Nb3Fe3Ga2C2 in P-4m2; DFT-PBE; volume 13.6 Å³ per atom
cubic Ti2Ni in No. 227; DFT-PBEsol; volume 14.4 Å³ per atom [lab value: volume 14.94 Å³/atom (diffraction)]
stibiocolumbite (SbNbO4), (001) in-plane biaxial strain of +0.5%; MACE-MPA-0 (machine-learned potential); volume 14.7 Å³ per atom [lab value: unstrained SbNbO4 (Pna21): volume 13.47 Å³/atom (diffraction)]
CrW2CN2 in Amm2; DFT-r2SCAN; volume 9.6 Å³ per atom
orthorhombic ZrTiSi2 in No. 26; DFT-PBE; volume 16.4 Å³ per atom
trigonal Cu2InAlSe4 in No. 164, ε_[11-20] = +0.75%, uniaxial; PET-MAD-S 1.6 (machine-learned potential); volume 24.1 Å³ per atom
trigonal In3Au2CuSn6 in No. 164; PET-OMat-S (machine-learned potential); volume 27.2 Å³ per atom
orthorhombic Er2Fe2RhSn5 in No. 72; DFT-PBE; volume 20.8 Å³ per atom
monoclinic NiAlF5 in No. 12; DFT-PBEsol; volume 11.3 Å³ per atom
TiWCo4 in F-43m, -3% uniaxial strain along [110]; MACE-MPA-0 (machine-learned potential); volume 12.1 Å³ per atom
FeSi-type RuGe; LAK; volume 14.9 Å³ per atom
monoclinic Ge5Se4Te in No. 12, at 2 gigapascals; DFT (LDA); volume 21.8 Å³ per atom
tetragonal ScZn2 in No. 141; DFT-PBE; volume 17.4 Å³ per atom
hexagonal NbFe6Sn6 in No. 191; SevenNet-0 (machine-learned potential); volume 16.8 Å³ per atom
cubic GeSiO4 in No. 216; DFT-PBEsol (remark: doubtful); volume 18.9 Å³ per atom
triclinic NaLiCu2O4 in No. 2, (010) in-plane biaxial strain of +0.5%; MACE-MPA-0 (machine-learned potential); volume 11.1 Å³ per atom
orthorhombic CsO3Cl in No. 31, (100) in-plane biaxial strain of +1.5%; DFT (LDA); volume 17.2 Å³ per atom [lab value: unstrained CsO3Cl (R3m): volume 19.67 Å³/atom (298 K, diffraction)]
orthorhombic GaAl3Sb4 in No. 25, at 4 gigapascals; DFT-PBEsol; volume 22.2 Å³ per atom
MoSn2 in P6222, +1.6% biaxial strain in the (0001) plane; DFT-r2SCAN; volume 19.9 Å³ per atom
monoclinic MgCdZn4O6 in No. 10, (001) in-plane biaxial strain of -1.6%; MACE-MPA-0 (machine-learned potential); volume 10.5 Å³ per atom
layered LiCrO2; PET-OMat-S (machine-learned potential) (remark: not the ground state); volume 9.2 Å³ per atom [lab value: volume 8.76 Å³/atom (diffraction)]
rhombohedral TaBGe2 in No. 160; DFT-PBE; volume 16.3 Å³ per atom
trigonal Ti3CN2 in No. 164, (0001) in-plane biaxial strain of +1.6%; DFT-PBEsol; volume 9.7 Å³ per atom
trigonal PbSiCSn in No. 156; DFT (LDA); volume 19.6 Å³ per atom
orthorhombic WTiMo2Te8 in No. 25, ε_[100] = +0.75%, uniaxial; rev-vdW-DF2; volume 25.6 Å³ per atom
SiO2 in Fd-3m, +2% biaxial strain in the (110) plane; PET-OMAD-S+D3(BJ) (machine-learned potential); volume 17.4 Å³ per atom [lab value: unstrained SiO2 (Fd-3m): volume 15.04 Å³/atom (diffraction)]
rhombohedral MgSnO3 in No. 155; DFT-PBEsol; volume 11.3 Å³ per atom
tetragonal HgBa2Ca2Zn3O8 in No. 123; DFT-r2SCAN; volume 15.3 Å³ per atom
hexagonal GdAgGe in No. 189, (0001) in-plane biaxial strain of +0.8%; PET-OMat-S (machine-learned potential); volume 21.7 Å³ per atom [lab value: unstrained GdAgGe (P-62m): volume 20.92 Å³/atom (diffraction)]
double perovskite Cs2AgInBr6 in Fm-3m; DFT-PBE; volume 35.2 Å³ per atom
tetragonal HfZr2TiO8 in No. 115; MACE-MPA-0 (machine-learned potential); volume 11.3 Å³ per atom
dhcp Al in P63/mmc; rSCAN; volume 16.0 Å³ per atom [lab value: Al (Fm-3m): volume 16.41 Å³/atom (diffraction)]